C4H4O6Pb (P212121): calculated and measured properties

Volume. Experiment gives 9.85 Å³/atom (295 K, diffraction) and 9.82 Å³/atom (296 K, diffraction). Calculations give 9.53 Å³/atom with r2SCAN+rVV10.